With PBEsol, we obtain for wurtzite zinc telluride (under 3 GPa pressure) (remark: without LO-TO splitting) a maximum zone-center phonon frequency (no LO-TO splitting) of 199 1/cm. In the lab, ZnTe (zinc blende, F-43m) at ambient pressure shows a highest zone-centre phonon of 177 cm⁻¹ (single crystal, 300 K, off-resonance Raman). With PBEsol, we obtain for rock salt scandium monosulfide a unit-cell parameter a of 5.153 angstrom, a calculated density of 3.739 g/cm3, a nearest-neighbor distance averaged over all atoms of 2.576 angstrom and a Sc–neighbour distance averaged over the 6 closest atoms of 2.576 angstrom. In the lab, it shows a = 5.172 Å (300 K, powder X-ray diffraction) and a density of 3.66 g/cm³ (NaCl type, 298 K). With PBEsol, we obtain for cubic zinc indium sulfide an effective mass of electrons of 0.12 mₑ. With PBEsol on HSE06 bands+SOC, we obtain for wurtzite InN in P63mc (+0.5% uniaxial strain along [0001]) (remark: doubtful: the result may have an error that comes from the set-up or the analysis) a mean mobility of electrons over crystal directions at room temperature of 5398 cm2/V·s, an electron mobility parallel to the applied stress at room temperature of 5317 cm2/V·s and an average electron mobility perpendicular to the stress at room temperature of 5438 cm2/V·s. Experimentally, unstrained InN (P63mc) has an electron mobility of 3100 cm²/(V s) (300 K, Hall mobility, relatively pure samples). Calculations on half-Heusler HfPtGe (uniaxial strain ∥ [001]: +1.6%) with r2SCAN yield a m_h* (harmonic average over directions) of 0.301 mₑ, a strain energy E_s of 1.979 meV per atom and an axial stress under uniaxial loading (tensile positive) of 2.069 GPa. Calculations on lithium zirconium nitride in No. 164 ((0001) in-plane biaxial strain of -0.8%) with PBEsol yield a K_0 of 145 GPa. Calculations on RuMg in No. 187 with PBEsol (remark: doubtful) yield a density of states N(E) averaged over approximately E_F ± 0.2 eV of 1.052 states/eV per atom and an average v_F of 2.845 10⁵ m/s. Calculations on ordered Sc₀.₂₅In₀.₂₅Al₀.₅N in No. 160 with PBE yield a computed lowest direct band-gap energy E_dir of 2.466 eV. With PBEsol, we obtain for zinc-blende InP in F-43m a longitudinal wave speed c_L in a polycrystal of 4.772 km s⁻¹, a transverse sound velocity v_t of the polycrystalline aggregate of 2.588 km s⁻¹ and a Debye temperature (elastic) of 292.5 K. Measurements on it find a longitudinal speed of sound of 5.13 km/s, a transverse speed of sound of 3.08 km/s and a Debye temperature of 425 K. With HSE06, we obtain for ordered Ga₀.₂₅Al₀.₇₅As in No. 215 a computed lowest direct band-gap energy E_dir of 2.066 eV. In experiments on Ga0.25Al0.75As (alloy, F-43m), the smallest direct gap is 2.42 eV (300 K, Schottky barrier photoresponse). With PBE, we obtain for HfNbN in P4/nmm a density of states N(E) averaged over approximately E_F ± 0.2 eV of 0.520 states/eV per atom. Calculations on LiMgRhSn in F-43m with PET-OMAD-S (machine-learned potential) yield a G_H of 42.46 GPa, a Young's modulus (Voigt–Reuss–Hill average) of 110.3 GPa, a stiffness matrix element C11 of 117.7 GPa, a stiffness matrix element C12 of 78.56 GPa, a stiffness matrix element C44 of 70.89 GPa and an isotropic Poisson ratio (VRH) of 0.299. Calculations on niobium with PBEsol yield an average volume per atom of 17 Å3/atom. As measured, Nb (Im-3m) has a volume of 17.98 Å³/atom (diffraction). Calculations on AlB2-type molybdenum diboride with PET-MAD-S 1.6 (machine-learned potential) yield a G_H of 142.4 GPa, a Young's modulus (Voigt–Reuss–Hill average) of 350.9 GPa, a stiffness matrix element C11 of 463.4 GPa, a stiffness matrix element C12 of 88.84 GPa, a stiffness matrix element C13 of 153.2 GPa and a stiffness matrix element C33 of 279.8 GPa. Experiment gives MoB2 (phase not stated) a Young's modulus of 569 GPa. Calculations on Heusler HfNi₂Ga with LDA yield an average volume per atom of 13 Å3/atom. In experiments on HfNi2Ga (Fm-3m), the volume is 13.81 Å³/atom (diffraction). With revTPSS, we obtain for rock salt barium sulfide in No. 225 (under 1.5 GPa pressure) a computed band gap of 2.2 eV. Measurements on BaS (NaCl type, Fm-3m) at ambient pressure find a band gap of 3.81 eV (single crystal, 2 K, indirect, X conduction band to Γ valence band). Calculations on zircon-type yttrium arsenate with PBEsol yield an average volume per atom of 13 Å3/atom. As measured, it has a volume of 12.40 Å³/atom (diffraction). With PBEsol, we obtain for YGaN₂ in No. 115 ((001) in-plane biaxial strain of -2%) a stiffness matrix element C13 of 123.8 GPa, a stiffness matrix element C33 of 208.3 GPa, a stiffness matrix element C44 of 13.80 GPa, a strain energy E_s of 5.379 meV per atom, an average in-plane normal stress (+ tensile, − compressive) of -2.939 GPa and an isotropic Poisson ratio (VRH) of 0.416. Calculations on TaC in P-62m (on the lattice of TaN) with MS2 yield a density of states N(E) averaged over approximately E_F ± 0.2 eV of 0.630 states/eV per atom. Calculations on LiBaAs in No. 187 (under 0.5 GPa pressure) with WC yield an effective mass of electrons of 0.11 mₑ. Calculations on VAlN₂ in No. 115 with MACE-MPA-0 (machine-learned potential) yield a G_H of 41.97 GPa, a Young's modulus (Voigt–Reuss–Hill average) of 115.5 GPa, a stiffness matrix element C11 of 213.7 GPa, a stiffness matrix element C12 of 111.3 GPa, a stiffness matrix element C13 of 127.9 GPa and a stiffness matrix element C33 of 238.0 GPa. Calculations on cadmium metaphosphate in No. 162 with HSE06 yield a computed band gap of 6.1 eV. Calculations on hexagonal Li3P in P63/mmc (+2% biaxial strain in the (11-20) plane) with r2SCAN yield a m_h* (harmonic average over directions) of 0.600 mₑ, a strain energy E_s of 3.501 meV per atom and an average in-plane normal stress (+ tensile, − compressive) of 1.858 GPa. Calculations on LuAu₂ in No. 227 with PBEsol yield a K_0 of 130 GPa.